DFT results

antifluorite Mg2Ge (Fm-3m), neutral Mg vacancy, 24-atom cell; LDA; calculated largest energy gap near the Fermi level: 0.244 eV; calculated HOMO-LUMO gap: 0.000 eV [lab value: undoped Mg2Ge (antifluorite, Fm-3m): band gap 0.54 eV (298 K)]
BiSbSeTe2 (Cm), neutral H interstitial, 30-atom cell; r2SCAN+D3(BJ); calculated largest energy gap near the Fermi level: 0.272 eV; calculated HOMO-LUMO gap: 0.000 eV
C2 Si1 Ti1 (R3m, No. 160), P-for-C substitution (next to 3 Si and 1 Ti), 3.85% P; PBEsol; calculated largest energy gap near the Fermi level: 1.135 eV; calculated HOMO-LUMO gap: 0.000 eV
Hf1 S1 Se1 (P-3m1, No. 164), neutral vacancy on the Se sublattice, 24-atom cell; PBE0 (remark: doubtful: the moment doesn't fit the electron count, so bands are partly filled on this k-mesh); calculated largest energy gap near the Fermi level: 0.449 eV; calculated HOMO-LUMO gap: 0.000 eV; total magnetization of the cell: 1.5 Bohr magnetons; maximum atom-resolved spin moment: 0.205 Bohr magnetons
La1 O6 Sc2 Y1 (R3, No. 146), neutral vacancy on the Sc sublattice (site 1 of 2), 30-atom cell; HSE06; calculated largest energy gap near the Fermi level: 3.605 eV; calculated HOMO-LUMO gap: 1.626 eV; total magnetization of the cell: 3 Bohr magnetons; maximum atom-resolved spin moment: 0.526 Bohr magnetons
MgZn4O5 (Cm); PBE0@PBE; calculated largest energy gap near the Fermi level: 3.528 eV; calculated HOMO-LUMO gap: 3.528 eV [lab value: Zn0.8Mg0.2O (alloy, wurtzite, P63mc): optical gap 3.75 eV (film, 300 K, nominal composition, Mg fraction 0.1725 by EDX, Tauc plot of absorption)]
Al1 N4 Sc2 Y1 (R3m, No. 160), neutral vacancy on the Y sublattice, 32-atom cell; PBE; calculated largest energy gap near the Fermi level: 0.569 eV; calculated HOMO-LUMO gap: 0.000 eV
antimony phosphate (SbPO$_{4}$) (P2$_{1}$/m, No. 11); PBE+D3(BJ); calculated largest energy gap near the Fermi level: 3.966 eV; calculated HOMO-LUMO gap: 3.966 eV
InGa2P3 (I-4m2), Pb substituting for In, 1 in 5; LDA; calculated largest energy gap near the Fermi level: 0.653 eV; calculated HOMO-LUMO gap: 0.000 eV
ordered Ba$_{0.5}$Sr$_{0.5}$CaSn (Pmn2$_{1}$, No. 31), K-for-Ca substitution (site 2 of 2), 1 in 8; PBE; calculated largest energy gap near the Fermi level: 0.209 eV; calculated HOMO-LUMO gap: 0.000 eV
Al1 B7 N8 (Cm, No. 8); optB88-vdW; calculated largest energy gap near the Fermi level: 3.829 eV; calculated HOMO-LUMO gap: 3.829 eV
ordered Ge$_{0.25}$Si$_{0.75}$O$_{2}$ (Cmmm, No. 65), neutral Ge antisite on the Si site (site 1 of 2), 48-atom cell; PBE; calculated largest energy gap near the Fermi level: 3.486 eV; calculated HOMO-LUMO gap: 3.486 eV
Al1 B3 N4 (Amm2, No. 38); TPSS; calculated largest energy gap near the Fermi level: 3.219 eV; calculated HOMO-LUMO gap: 3.219 eV
tantalum pentoxide (Ta$_{2}$O$_{5}$) (Cmmm, No. 65), P-for-O substitution (site 1 of 3), 1 in 20; revTPSS; calculated largest energy gap near the Fermi level: 0.766 eV; calculated HOMO-LUMO gap: 0.000 eV [lab value: undoped Ta2O5 (phase not stated): band gap 4.0 eV (approximate)]
cubic K$_{2}$Sn$_{2}$O$_{3}$, neutral vacancy on the O sublattice, 28-atom cell; HSE06@PBE; calculated largest energy gap near the Fermi level: 1.080 eV; calculated HOMO-LUMO gap: 1.080 eV
manganese selenide (MnSe) (R-3m, No. 166); HSE06; calculated largest energy gap near the Fermi level: 2.321 eV; calculated HOMO-LUMO gap: 2.321 eV; maximum atom-resolved spin moment: 4.456 Bohr magnetons [lab value: MnSe (NaCl type, Fm-3m): band gap 2.5 eV]
LiH (Fm-3m), Ni substituting for Li, 12.5% Ni; PBE0; calculated largest energy gap near the Fermi level: 0.843 eV; calculated HOMO-LUMO gap: 0.000 eV
ordered KBr$_{0.75}$Cl$_{0.25}$ (Im-3m, No. 229), neutral vacancy on the Br sublattice, 32-atom cell; PBEsol; calculated largest energy gap near the Fermi level: 3.442 eV; calculated HOMO-LUMO gap: 0.081 eV
Li2O (Fm-3m); HSE06@PBE; calculated largest energy gap near the Fermi level: 6.672 eV; calculated HOMO-LUMO gap: 6.672 eV [lab value: optical gap 6.6 eV (optical absorption)]
beta-silicon nitride; HSE06+D3(BJ); calculated largest energy gap near the Fermi level: 5.778 eV; calculated HOMO-LUMO gap: 5.778 eV [lab value: Si3N4 (amorphous): band gap 5.0 eV (298 K)]
ilmenite-type zinc metagermanate (R-3, No. 148); PBE; calculated largest energy gap near the Fermi level: 2.083 eV; calculated HOMO-LUMO gap: 2.083 eV
ordered Ge$_{0.625}$Si$_{0.375}$ (P3m1, No. 156); rSCAN; calculated largest energy gap near the Fermi level: 0.628 eV; calculated HOMO-LUMO gap: 0.628 eV
C6 Si5 Sn1 (Cm, No. 8), neutral C antisite on the Si site (site 5 of 5), 24-atom cell; LAK; calculated largest energy gap near the Fermi level: 1.378 eV; calculated HOMO-LUMO gap: 1.378 eV
Cd2 Mg1 Se3 (P3m1, No. 156), I-for-Se substitution (next to 4 Cd), 1 in 12; PBEsol; calculated largest energy gap near the Fermi level: 0.779 eV; calculated HOMO-LUMO gap: 0.000 eV